DFT results

crystal  space group  theory  remark  result  measured
vlodavetsite (Ca2Al(SO4)2ClF2·4H2O)  -  r2SCAN  -  computed Eg^dir 6.34 eV  -
monoclinic Sc2O2(SeO3)  #14  r2SCAN  -  computed Eg^dir 4.75 eV  -
hexagonal Rb2ThSi3O9  #176  r2SCAN  -  computed Eg^dir 5.31 eV; computed band gap with SOC 5.19 eV  -
Sc3IrO6  R-3  r2SCAN  -  computed Eg^dir 2.51 eV; computed band gap with SOC 2.35 eV  -
cubic ordered Mg0.75Zn0.25O  #221  r2SCAN  -  computed Eg^dir 4.29 eV  -
wurtz-stannite AgCd2GaSe4  #31  r2SCAN+rVV10  -  computed Eg^dir 0.98 eV  band gap = 1.7 eV (293 K, optical absorption edge)
tetragonal CrTiSbO6  #102  r2SCAN+U  -  computed Eg^dir 2.13 eV; computed band gap with SOC 2.13 eV  -
rhombohedral ScBr3  #148  r2SCAN+rVV10  -  computed Eg^dir 3.45 eV  optical gap = 3.5 eV (p to d band edge, approximate, optical absorption)
PrNbO4  C2/c  r2SCAN  4f levels left out  computed Eg^dir 4.33 eV  -
monoclinic Sr2TiO(AsO4)2  #9  r2SCAN  -  computed Eg^dir 3.55 eV  -
CuCrGeS4  Imma  r2SCAN  -  computed Eg^dir 0.30 eV  -
hexagonal WSe2  #187  r2SCAN+rVV10  -  computed Eg^dir 1.63 eV; computed band gap with SOC 1.11 eV  WSe2 (2H): band gap = 1.2 eV (indirect, bulk, approximate); WSe2 (2H, P63/mmc): smallest direct gap = 1.71 eV (77 K, A exciton transition energy, exciton binding not added)
monoclinic LaY3O6  #5  r2SCAN  -  computed Eg^dir 4.30 eV  -
trigonal Mn2Ru(CN)6  #162  r2SCAN  -  computed Eg^dir 3.14 eV  -
HoFeO3 perovskite  -  r2SCAN+U  4f levels left out  computed Eg^dir 2.69 eV  band gap = 2.07 eV (orthorhombic GdFeO3-type perovskite, powder, 300 K, UV-Vis-NIR absorption)
hexagonal Li3As  #194  r2SCAN  -  computed Eg^dir 2.38 eV  -